In experiments on unstrained Li3Sb (Fm-3m), the volume is 17.75 Å³/atom (diffraction). Li3Sb in Fm-3m (+0.5% uniaxial strain along [111]) was studied in vdW-DF-cx, where its volume per atom equals 17.9 Å³/atom.
Within rSCAN, B2AlN3 in I-4m2 is found to have a volume per atom of 7.3 Å³/atom.
MoTiGe2Si2 in F222 was studied in DFT (PBEsol), where its volume per atom equals 14.3 Å³/atom.
Within DFT (PBE), SnGe in F-43m (+0.8% biaxial strain in the (001) plane) is found to have a volume per atom of 30.2 Å³/atom.
Measurements on BaF2 (Fm-3m) find a volume of 19.86 Å³/atom (diffraction). cubic BaF2 in Fm-3m was studied in WC, where its volume per atom equals 19.6 Å³/atom.
As measured, unstrained TiCd (P4/nmm) has a volume of 18.88 Å³/atom (diffraction). TiCd in P4/nmm (+3% biaxial strain in the (001) plane) was studied in rev-vdW-DF2, where its volume per atom equals 19.1 Å³/atom.
Measurements on CdSe (P63mc) find a volume of 28.05 Å³/atom (diffraction). Within vdW-DF-C09, cadmoselite (CdSe) is found to have a volume per atom of 28.5 Å³/atom.
As measured, SrS (Fm-3m) at ambient pressure has a volume of 27.14 Å³/atom (diffraction). Within CHGNet 0.3.0 (machine-learned potential), rock-salt SrS in Fm-3m (at 8 GPa) is found to have a volume per atom of 24.2 Å³/atom.
Experimentally, unstrained Ba (Im-3m) has a volume of 63.44 Å³/atom (300 K, diffraction). Within optB86b-vdW, body-centered cubic Ba (+1.2% uniaxial strain along [111]) is found to have a volume per atom of 59.0 Å³/atom.
In the lab, MgH2O2 (P-3m1) at ambient pressure shows a volume of 8.20 Å³/atom (diffraction). brucite (MgH2O2) (at 1.5 GPa) was studied in r2SCAN+D3(BJ), where its volume per atom equals 7.5 Å³/atom.
LiNCO in R3m was studied in DFT (PBE), where its volume per atom equals 11.3 Å³/atom.
Experimentally, PbF2 (Fm-3m) has a volume of 17.46 Å³/atom (diffraction). Within DFT (PBE), PbF2 in Fm-3m is found to have a volume per atom of 17.9 Å³/atom.
As measured, Cu (Fm-3m) has a volume of 11.50 Å³/atom (diffraction). Within DFT (LDA), Cu in Fm-3m is found to have a volume per atom of 10.9 Å³/atom.
Na8SO3 in Pm-3m was studied in r2SCAN+rVV10, where its volume per atom equals 15.8 Å³/atom.
In the lab, ZnCO3 (R-3c) shows a volume of 9.39 Å³/atom (diffraction). calcite-type ZnCO3 was studied in DFT (PBE), where its volume per atom equals 9.8 Å³/atom.
In the lab, unstrained TiN (Fm-3m) shows a volume of 9.49 Å³/atom (diffraction). TiN (+1% uniaxial strain along [111]) was studied in DFT (PBEsol), where its volume per atom equals 9.3 Å³/atom.
Measurements on AgCl (Fm-3m) find a volume of 21.33 Å³/atom (diffraction). Within DFT (PBEsol), rock-salt AgCl in Fm-3m is found to have a volume per atom of 20.2 Å³/atom.
AgCuAl2 in P-6m2 was studied in DFT (PBEsol), where its volume per atom equals 14.8 Å³/atom.
Experiment gives unstrained CdTe (F-43m) a volume of 34.01 Å³/atom (diffraction). Within PET-MAD-S 1.6 (machine-learned potential), CdTe (-1% biaxial strain in the (001) plane) is found to have a volume per atom of 35.0 Å³/atom.
Measurements on unstrained LiF (Fm-3m) find a volume of 8.17 Å³/atom (diffraction). Within WC, LiF (+2% biaxial strain in the (111) plane) is found to have a volume per atom of 8.6 Å³/atom.
Within PET-OMAD-S (machine-learned potential), TiSiSe in P4/nmm is found to have a volume per atom of 15.7 Å³/atom.
As measured, VB2 (P6/mmm) has a volume of 7.82 Å³/atom (diffraction). hexagonal VB2 was studied in DFT (LDA), where its volume per atom equals 7.5 Å³/atom.
Within MACE-MPA-0 (machine-learned potential), CuAl3 in I4/mmm is found to have a volume per atom of 15.1 Å³/atom.
Within DFT (PBE), GaAlP2 in P3m1 is found to have a volume per atom of 20.9 Å³/atom.
In experiments on Si (Fd-3m) at ambient pressure, the volume is 20.02 Å³/atom (300 K, diffraction). Within SCC-DFTB (tight binding), 2H-Si (at 8 GPa) is found to have a volume per atom of 19.0 Å³/atom.
Within DFT (PBEsol), RuNiGe2 in P4/mmm is found to have a volume per atom of 13.0 Å³/atom.
BAl2As3 in P3m1 was studied in DFT (PBE), where its volume per atom equals 20.4 Å³/atom.
Measurements on unstrained Zn (P63/mmc) find a volume of 15.21 Å³/atom (diffraction). hcp Zn (-2.4% biaxial strain in the (0001) plane) was studied in DFT (PBEsol), where its volume per atom equals 14.5 Å³/atom.
Zr2HfCN2 in I4/mmm was studied in DFT (LDA), where its volume per atom equals 11.8 Å³/atom.
Experimentally, PbSe (Fm-3m) has a volume of 28.71 Å³/atom (diffraction). Within DFT (LDA), clausthalite (PbSe) is found to have a volume per atom of 27.5 Å³/atom.
Experimentally, HfN (Fm-3m) has a volume of 11.53 Å³/atom (diffraction). Within DFT (r2SCAN), rock-salt HfN in Fm-3m is found to have a volume per atom of 11.6 Å³/atom.
ordered Zn0.25Cd0.75Se in P-43m was studied in Stillinger-Weber (force field), where its volume per atom equals 26.4 Å³/atom.